DFT results

Experiment gives HoPO4 (I41/amd) a highest zone-centre phonon of 1057 cm⁻¹ (Raman). We ran revPBE on holmium phosphate (#141) (remark: without LO-TO splitting) and found that its highest-frequency Γ mode without LO–TO splitting is 999 cm-1.
When Sb2Te3 (R-3m) is measured, the highest zone-centre phonon is 166.4 cm⁻¹ (Raman). When alpha-antimony telluride is calculated with vdW-DF2 (remark: without LO-TO splitting), the highest-frequency Γ mode without LO–TO splitting is 146 cm-1.
As measured, GaTe (C2/m) has a highest zone-centre phonon of 284 cm⁻¹ (Raman scattering). When monoclinic gallium telluride is calculated with PET-OMat, harmonic, on a structure that the potential relaxed and DFT didn't (remark: without LO-TO splitting), the highest-frequency Γ mode without LO–TO splitting is 268 cm-1.
When bismuthinite (Bi2S3) (Pnma) is calculated with PBE0 (remark: without LO-TO splitting), the highest-frequency Γ mode without LO–TO splitting is 317 cm-1.
As measured, TiS3 (P21/m) has a highest zone-centre phonon of 559 cm⁻¹ (type B, Ag diatomic stretching mode, Raman scattering). When titanium trisulfide (#11) is calculated with r²SCAN0 (remark: without LO-TO splitting), the highest-frequency Γ mode without LO–TO splitting is 608 cm-1.
In the lab, SiC (F-43m) shows a highest zone-centre phonon of 797.5 cm⁻¹ (3C (zinc blende), 292 K, FTIR reflectance). We ran rVV10 on 3C-silicon carbide (#216) (remark: without LO-TO splitting) and found that its highest-frequency Γ mode without LO–TO splitting is 764 cm-1.
In experiments on YbTe (Fm-3m), the zone-centre TO phonon is 98 cm⁻¹ (IR). We ran SCAN on NaCl-type ytterbium telluride (remark: without LO-TO splitting) and found that its highest-frequency Γ mode without LO–TO splitting is 118 cm-1.
In the lab, ZrO2 (monoclinic, P21/c) shows a highest zone-centre phonon of 753 cm⁻¹ (powder, Raman spectroscopy). We ran PET-OMAD, harmonic, on a structure that the potential relaxed and DFT didn't on cubic zirconia (#225) (remark: without LO-TO splitting) and found that its highest-frequency Γ mode without LO–TO splitting is 562 cm-1.
We ran r²SCAN+rVV10 on RbClO3 (R3m) (remark: without LO-TO splitting) and found that its highest-frequency Γ mode without LO–TO splitting is 942 cm-1.
In experiments on Ag2WO4 (Fd-3m), the highest zone-centre phonon is 912 cm⁻¹ (powder, micro-Raman). When silver tungstate (#34) is calculated with PBEsol (remark: without LO-TO splitting), the highest-frequency Γ mode without LO–TO splitting is 864 cm-1.
We ran HSE06 on V2GeC (#194) (remark: without LO-TO splitting) and found that its highest-frequency Γ mode without LO–TO splitting is 674 cm-1.
Measurements on GdFeO3 (Pnma) find a highest zone-centre phonon of 640.5 cm⁻¹ (powder, 80 K, Raman). When gadolinium orthoferrite (#62) is calculated with rev-vdW-DF2 (remark: without LO-TO splitting), the highest-frequency Γ mode without LO–TO splitting is 553 cm-1.
Experimentally, RbCoF3 (Pm-3m) has a highest zone-centre phonon of 372.6 cm⁻¹ (infrared reflectivity fit). We ran PET-OMat, harmonic, on a structure that the potential relaxed and DFT didn't on cubic perovskite rubidium cobalt fluoride (remark: without LO-TO splitting) and found that its highest-frequency Γ mode without LO–TO splitting is 341 cm-1.
When Ba2CuTeO6 (#12) is calculated with r²SCAN+D4 (remark: without LO-TO splitting), the highest-frequency Γ mode without LO–TO splitting is 703 cm-1.
As measured, LuVO4 (I41/amd) has a highest zone-centre phonon of 901 cm⁻¹ (Raman). We ran HSE06 on zircon-type lutetium orthovanadate (remark: without LO-TO splitting) and found that its highest-frequency Γ mode without LO–TO splitting is 945 cm-1.
Experiment gives Ge (Fd-3m) a highest zone-centre phonon of 301 cm⁻¹ (diamond type, Raman scattering). When alpha-germanium is calculated with PBE0 (remark: without LO-TO splitting), the highest-frequency Γ mode without LO–TO splitting is 305 cm-1.